Simulation summary

* WZ gallium arsenide: DFT (PBEsol) volume 23.0 Å³/atom [measured: GaAs (F-43m): volume = 22.59 Å³/atom (diffraction)]
* Tl2ClI in Amm2, #38: rev-vdW-DF2 theoretical smallest direct gap 1.554 eV
* CsCl-type MgSc, optimized from the CsCl prototype: WC (remark: doubtful: it includes the strain energy of another functional's geometry) energy relative to the CuPt type structure -56.12 meV/atom
* Hf2PtNiGe2 in P-4m2, #115: DFT (r2SCAN) density 11.77 g/cm³, mean distance to the nearest neighbour 2.555 Å, lattice constant a 4.206 Å, lattice constant c 6.032 Å, mean distance from the Hf site to its 10 nearest neighbours 2.828 Å
* Ca2FeB2O6 in P21/c, #14: DFT (r2SCAN) magnetic moment 0.00 μB/atom
* B4 magnesium oxide, (10-10) plane strained biaxially by +2%, remaining dimensions unchanged: HSE06@PBE theoretical smallest direct gap 4.796 eV [measured: unstrained MgO (rock-salt, Fm-3m): band gap = 7.8 eV (approximate)]
* CoMoS2Se2, sheet, +3% uniaxial strain in its plane, at right angles to a shortest lattice vector: DFT (PBEsol) work function 4.99 eV
* GaH2F in P4/mmm, #123: DFT (PBEsol) volume 11.4 Å³/atom
* Cu2OSe in P-4m2, #115: MACE-MPA-0 (machine-learned potential) lowest optical phonon at the zone centre (negative if imaginary) 96.16 cm⁻¹
* Li2SnWS6 in R3, #146: HSEsol theoretical smallest direct gap 1.199 eV
* LuTaN2F2 in P-4m2, #115: DFT (PBE) lowest optical phonon at the zone centre (negative if imaginary) 50.92 cm⁻¹
* YScIn2N4 in Cm, #8: DFT (PBE) electron effective mass 0.14 m_e
* lonsdaleite germanium, initial structure: lonsdaleite: PET-MAD-S 1.6 (machine-learned potential) volume 23.0 Å³/atom [measured: Ge (Fd-3m): volume = 22.64 Å³/atom (298 K, diffraction)]
* sinoite (disilicon dinitride oxide), pressurized to 5 GPa: hybrid DFT (HSE06) theoretical smallest direct gap 6.958 eV
* MgV2O4 in Cmcm, #63: DFT (PBEsol) (remark: doubtful: it includes the strain energy of another functional's geometry) energy relative to the Imma structure -32.02 meV/atom
* La2YAlO6 in P3m1, #156: SevenNet-l3i5 (machine-learned potential) formation energy -3.03 eV/atom